Calculated properties

According to r²SCAN, S substituting for As in Sr2CaNAs (space group Imma) (1 in 6) has a ΔE_sub of -0.14 eV.

According to r²SCAN, Fe3Ni2Pt (space group Pmma, #51) has a calculated Eg of 0.00 eV.

According to HISS, a neutral Pd vacancy (site 1 of 3) in Pd5Au2Cu (space group Pbam) (32-atom cell) has a density of states within about 0.4 eV of the Fermi energy of 0.513 states/eV per atom.

According to r²SCAN, the (100) face of Cu2O2S2Sr2Zn (space group I4/mmm, #139) (7.9 Å film) has a γ_surf of 0.86 J/m².

According to MEAM (force field), Cr4Fe (space group C2/m) has a lowest optical phonon frequency at Γ (imaginary shown as negative) of 135.3 cm^-1.

According to PET-OMat-S (machine-learned potential), EuGa (space group C2/m, #12) has a G_VRH of 22.44 GPa, a modulus of elasticity (Hill average) of 55.58 GPa, a ν_VRH of 0.239, a longitudinal acoustic velocity (polycrystalline average) of 3.040 km s⁻¹, a vt (polycrystal) of 1.781 km s⁻¹ and a Debye temperature derived from elastic moduli of 198.4 K.

According to r²SCAN, NaRhSe2 (space group R-3m, #166) has a lattice parameter a of 3.779 Å, a unit cell dimension c of 19.69 Å, a density of 5.808 g cm⁻³, a nearest-neighbor distance averaged over all atoms of 2.634 Å and a shortest interatomic distance d_min of 2.521 Å.

At the DFT-LDA level, a neutral Se vacancy (V_Se) (site 5 of 5) in Mo3NbS3Se5 (space group Cm, #8) (24-atom cell, from the pure elements) (remark: doubtful: it includes the strain energy of another functional's geometry) shows a formation enthalpy of 3.24 eV.

At the HSE level, the (100) surface of SrCuSeF (space group P4/nmm) (8.0 Å film) shows a nearest-neighbor distance averaged over all atoms of 2.390 Å, a film thickness measured between the outermost atomic centers of 7.024 Å and a shortest interatomic distance d_min of 2.364 Å.

At the HSE level, CsCl-type cobalt monosilicide (space group Pm-3m, #221) shows a density of states within about 0.4 eV of the Fermi energy of 0.104 states/eV per atom, a near-EF spin polarization of 46.60 % and a largest on-site spin moment of 1.085 Bohr magnetons.

At the HISS level, zircon-type scandium vanadate (space group I4_1/amd, #141) shows a calculated Eg of 4.98 eV. As measured, it has an optical gap of 3.49 eV (77 K, lowest band of the luminescence excitation spectrum).

According to HSE, Ca2RuSi2 (space group C2/m, #12) has a density of states within about 0.2 eV of the Fermi energy of 0.380 states/eV per atom.

According to AM05, an O atom occupying a N lattice site (O_N) (site 4 of 4) in GaN6Sc4Y (space group P2/m, #10) (1 in 12) has a calculated maximum bandgap in the neighbourhood of the Fermi energy of 0.429 eV and a calculated energy gap between occupied and unoccupied states of 0.000 eV.

According to r²SCAN, a Mn atom occupying an Al lattice site (Mn_Al) in chalcopyrite copper aluminum ditelluride (1 in 10) (remark: doubtful: the moment doesn't fit the electron count, so bands are partly filled on this k-mesh) has a total spin magnetic moment of the cell of 4.25 Bohr magnetons and a largest on-site spin moment of 4.382 Bohr magnetons.

At the HSE level, the (110) surface of Ta5Mo4Pt (space group P4/mmm) (4.6 Å film) shows a density of states within about 0.2 eV of the Fermi energy of 0.674 states/eV per atom.

At the rVV10 level, a nanosheet of mercury selenide (space group Pnma, #62) (3 layers) shows a VBM depth below vacuum of 5.27 eV. In the lab, HgSe (F-43m) shows an ionisation energy of 5.8 eV (photoelectric threshold).

At the r²SCAN level, AuIn3Sr2 (space group Cm, #8) shows a density of states within about 0.4 eV of the Fermi energy of 0.437 states/eV per atom.

According to GGA-PBEsol, the (001) face of Nb4S2Se2Ta (space group C2/m, #12) (13.9 Å film) has a calculated Eg of 0.00 eV.

At the GGA-PBEsol level, the (001) face of CsSe3Te (space group P2_1/c, #14) (19.6 Å film) shows a γ_surf of 0.16 J/m².

According to HSE, the (10-10) face of Ca3Mg4Y2 (space group P-3m1, #164) (9.5 Å film) (remark: doubtful: it includes the strain energy of another functional's geometry) has a γ_surf of 0.85 J/m².

According to HISS, a La atom occupying a K lattice site (La_K) in HfK2O6Ta (space group Fm-3m, #225) (1 in 8) has a density of states within about 0.4 eV of the Fermi energy of 0.242 states/eV per atom.

According to optB88-vdW, the (001) face of gallium vanadate (space group C2/m, #12) (18.6 Å film) (remark: doubtful: it includes the strain energy of another functional's geometry) has a γ_surf of 0.45 J/m².

According to GGA-PBEsol, the (110) face of Cu4Si (space group I4/m, #87) (7.9 Å film) has a work function of 4.16 eV.

At the HSE level, Au substituting for Cu (site 3 of 4) in Rh2PdCu9 (space group P4/mmm) (1 in 36) (remark: doubtful: it includes the strain energy of another functional's geometry) shows a ΔE_sub of 0.10 eV.